With revPBE+D3, we obtain for cubic PbF2 a volume of 18.0 Å³ per atom. Measurements on it find a volume of 17.38 Å³/atom (diffraction). Calculations on BaMnO3 (space group P63mc) with DFT (r2SCAN) yield a spin moment of Mn of 2.40 μB. In experiments on BaMnO3 (hexagonal, P63/mmc), the ordered moment is 3 μB (for Mn, 1.8 K). With revPBE+D3, we obtain for monoclinic Cu2GeS3 (space group Cc) a bulk modulus of 85 GPa. Calculations on BeAlSiO4(OH) (space group P21/c) with DFT (r2SCAN) yield a static dielectric constant of 6.5. When BeAlSiO4(OH) (P21/c) is measured, the static permittivity is 6.64 (a mean over directions, by parallel-plate capacitance, on a single crystal). With r2SCAN+D3, we obtain for SmNbO4 (space group C2/c) a static dielectric constant of 19.7. Measurements on SmNbO4 (C2/c) find a static permittivity of 17.3 (polycrystal, 95.6% dense, Hakki-Coleman microwave resonator). With r2SCAN0, we obtain for KGaSnSe4 (space group I222) (structure relaxed with r2SCAN+rVV10) a calculated least direct gap of 3.54 eV. When KGaSnSe4 (γ, cubic, Pa-3) is measured, the band gap is 2.1 eV. Calculations on LiNO3 (space group R-3c) with revPBE yield a formation energy of -0.82 eV per atom. As measured, it has a formation enthalpy of -482 kJ/mol (298 K). With B3LYP, we obtain for spinel CdCr2Se4 (space group Fd-3m) a volume of 23.6 Å³ per atom. Experimentally, CdCr2Se4 (Fd-3m) has a volume of 22.12 Å³/atom (diffraction). With r2SCAN0, we obtain for LaCuOTe (space group P4/nmm) a calculated least direct gap of 3.19 eV. Measurements on LaCuOTe (P4/nmm) find a band gap of 2.3 eV (ZrCuSiAs type, direct). Calculations on Nb2CAs MAX phase (space group P63/mmc) with HSE06+D3 yield a formation energy of -0.86 eV per atom. With BEEF-vdW, we obtain for half-Heusler TiNiSn (space group F-43m) a formation energy of -0.47 eV per atom. With HSE06+D3, we obtain for B2 TlBr a calculated least direct gap of 2.42 eV. Experimentally, it has a smallest direct gap of 3.05 eV (optical). With rVV10, we obtain for Cr7C3 (space group Pnma) a net magnetic moment of 0.00 μB per atom. Calculations on tetragonal Ni3P with r2SCAN+D4 yield a lattice constant a of 8.838 Å and a lattice constant c of 4.315 Å. Experimentally, it has a = 8.948, c = 4.389 Å (Ni3P type, XRD). Calculations on chalcopyrite MnGeAs2 with DFT (r2SCAN) yield a formation energy of -0.19 eV per atom. With DFT-PBEsol, we obtain for Cs3Sb2Br9 (space group P-3m1) a formation energy of -1.19 eV per atom. With r2SCAN+rVV10, we obtain for Na3MoO4Cl (space group P4/nmm) a volume of 16.1 Å³ per atom. When it is measured, the volume is 16.66 Å³/atom (296 K, diffraction). Calculations on ReB4 (space group P63/mmc) with vdW-DF2 yield a lattice constant a of 2.979 Å and a lattice constant c of 10.923 Å. Experiment gives ReB4 (P63/mmc) a = 2.93, c = 10.815 Å (hexagonal, puckered boron layers linked by B2 dumbbells, 300 K, synchrotron powder XRD). Calculations on Nb3Br8 (space group R-3m) with PBE+D3 yield a lattice constant a of 7.059 Å and a lattice constant c of 38.606 Å. When it is measured, a = 7.08, c = 38.975 Å (β). Calculations on α-Al2O3 (using the r²SCAN-relaxed structure) with r2SCAN with independent particles and G0W0's gap, at 589 nm yield a refractive index of 1.67 and a birefringence of 0.00925. Experiment gives Al2O3 (R-3c) a refractive index of 1.77 (corundum, 298 K) and a size of the birefringence of 0.008 (sapphire, single crystal, at 1053 nm). Calculations on P2Se5 (space group P21/c) (structure relaxed with r2SCAN+rVV10) with r2SCANh yield a calculated least direct gap of 1.93 eV. With rev-vdW-DF2, we obtain for Ti3O5(OH)2 (space group C2/m) a lattice constant a of 15.995 Å, a lattice constant b of 3.740 Å, a lattice constant c of 9.455 Å and a cell angle β of 98.73 degrees. Calculations on CsBi4Te6 (space group C2/m) with DFT-PBE yield a lattice constant a of 52.756 Å, a lattice constant b of 4.462 Å, a lattice constant c of 14.726 Å and a cell angle β of 100.65 degrees. In the lab, it shows a = 51.92, b = 4.402, c = 14.512 Å (single crystal, 293 K, single-crystal X-ray diffraction, on the paper's own axes). Calculations on magnesiochromite (MgCr2O4) with DFT (LDA) yield a lattice constant a of 8.191 Å. In the lab, it shows a = 8.333 Å (diffraction).